DFT results

* Ti4C3N (Pm-3m): GFN1-xTB (tight binding) (remark: without LO-TO splitting) highest Γ-point phonon frequency 538 cm-1
* 2H-tin disulfide (P-3m1, #164), (0001) biaxial strain, ε_∥ = +1%, ε_⊥ = 0: PBE+D3(BJ) (remark: without LO-TO splitting) highest Γ-point phonon frequency 324 cm-1; vs experiment: unstrained SnS2 (P-3m1): highest zone-centre phonon = 339 cm⁻¹ (single crystal, room-temperature far-infrared reflectivity)
* cubic KMnH3 (Pm-3m, #221): PET-OMat-S (machine-learned potential) (remark: without LO-TO splitting) highest Γ-point phonon frequency 998 cm-1
* orthorhombic Ge9Sn (Imm2, #44): PET-OMat-S (machine-learned potential) (remark: without LO-TO splitting) highest Γ-point phonon frequency 270 cm-1
* antiperovskite Co3GaN: PET-OMat-S (machine-learned potential) (remark: without LO-TO splitting) highest Γ-point phonon frequency 580 cm-1
* sphalerite-type cadmium selenide: r2SCAN (remark: without LO-TO splitting) highest Γ-point phonon frequency 164 cm-1; vs experiment: zone-centre TO phonon = 169 cm⁻¹ (zincblende, 300 K)
* orthorhombic TiWSiGe (Pmm2, #25): PET-OMAD-S (machine-learned potential) (remark: without LO-TO splitting) highest Γ-point phonon frequency 402 cm-1
* tetragonal Pb2HfTiO6 (P4/mmm, #123): MACE-MPA-0 (machine-learned potential) (remark: without LO-TO splitting) highest Γ-point phonon frequency 718 cm-1
* tetragonal ZrTiNbN3 (I4mm, #107): PET-OMat-S (machine-learned potential) (remark: without LO-TO splitting) highest Γ-point phonon frequency 611 cm-1
* tetragonal AgPO2 (P4mm, #99), under 1.5 GPa: PET-OMAD-S (machine-learned potential) (remark: without LO-TO splitting) highest Γ-point phonon frequency 593 cm-1
* Au2In6Pb (P-3m1): SevenNet-0 (machine-learned potential) (remark: without LO-TO splitting) highest Γ-point phonon frequency 101 cm-1
* tetragonal cuprous aluminum tetrachloride (P-42c, #112), [001], [110] shear strain component = +1.5%: PBEsol (remark: without LO-TO splitting) highest Γ-point phonon frequency 500 cm-1
* MgZn2S2Te (Imm2): MACE-MPA-0 (machine-learned potential) (remark: without LO-TO splitting) highest Γ-point phonon frequency 313 cm-1
* SnGeS2Se2 (Pm), +1.6% uniaxial strain along [001]: PBE+D3(BJ) (remark: without LO-TO splitting) highest Γ-point phonon frequency 324 cm-1
* LiYTe2 (R-3m): PET-OMat-S (machine-learned potential) (remark: without LO-TO splitting) highest Γ-point phonon frequency 220 cm-1
* hexagonal tungsten disulfide (P63/mmc, #194), (0001) biaxial strain, ε = +1.5%: PBE+D3(BJ) (remark: without LO-TO splitting) highest Γ-point phonon frequency 431 cm-1; vs experiment: unstrained WS2 (P63/mmc): highest zone-centre phonon = 438.3 cm⁻¹ (powder, 300 K, infrared reflectance)
* B2NP (R3m): PET-MAD-S 1.6 (machine-learned potential) (remark: without LO-TO splitting) highest Γ-point phonon frequency 1010 cm-1
* 1T-NbSe2 (P-3m1): GFN1-xTB (tight binding) (remark: without LO-TO splitting) highest Γ-point phonon frequency 274 cm-1
* rhombohedral indium monotelluride (R3m, #160): LDA (remark: without LO-TO splitting) highest Γ-point phonon frequency 208 cm-1
* beta-PbO2 (P42/mnm): MACE-MPA-0 (machine-learned potential) (remark: without LO-TO splitting) highest Γ-point phonon frequency 600 cm-1; vs experiment: highest zone-centre phonon = 653 cm⁻¹ (Raman)
* rock salt hafnium nitride, -3% axial strain in the [001] direction: SevenNet-0 (machine-learned potential) (remark: without LO-TO splitting) highest Γ-point phonon frequency 411 cm-1
* orthorhombic Ta2NbPO10 (Amm2, #38): PET-MAD-S 1.6 (machine-learned potential) (remark: without LO-TO splitting) highest Γ-point phonon frequency 1071 cm-1
* trigonal BaGa2Si2O8 (P-3, #147): SevenNet-l3i5 (machine-learned potential) (remark: without LO-TO splitting) highest Γ-point phonon frequency 1103 cm-1
* rhombohedral Nb5Al2C3 (R-3m, #166): SevenNet-l3i5 (machine-learned potential) (remark: without LO-TO splitting) highest Γ-point phonon frequency 600 cm-1
* zinc-blende InP (F-43m), -0.5% biaxial strain in the (001) plane: PBEsol+D3(BJ) (remark: without LO-TO splitting) highest Γ-point phonon frequency 314 cm-1; vs experiment: unstrained InP (zinc blende (B3), F-43m): highest zone-centre phonon = 306.9 cm⁻¹ (confocal micro-Raman)
* Ag (P6/mmm): EAM (force field) (remark: without LO-TO splitting) highest Γ-point phonon frequency 166 cm-1
* rhombohedral CdZnTe2 (R3m, #160), (0001) biaxial strain, ε = +1%: PBE (remark: without LO-TO splitting) highest Γ-point phonon frequency 163 cm-1
* trigonal HfCr5CN5 (P3m1, #156): MACE-MPA-0 (machine-learned potential) (remark: without LO-TO splitting) highest Γ-point phonon frequency 555 cm-1
* trigonal ScIn2AlN4 (P3m1, #156), same cell size and shape as ScIn2GaN4: PBEsol (remark: without LO-TO splitting) highest Γ-point phonon frequency 705 cm-1
* Cs3Sb (Fm-3m), at 2 GPa: r2SCAN+D3(BJ)-ATM (remark: without LO-TO splitting) highest Γ-point phonon frequency 92 cm-1
* monoclinic Al3Ga3As4Bi2 (Cm, #8): PET-OMAD-S+D3(BJ) (machine-learned potential) (remark: without LO-TO splitting) highest Γ-point phonon frequency 354 cm-1
* Pb2InNbO6 (Amm2): SevenNet-0 (machine-learned potential) (remark: without LO-TO splitting) highest Γ-point phonon frequency 713 cm-1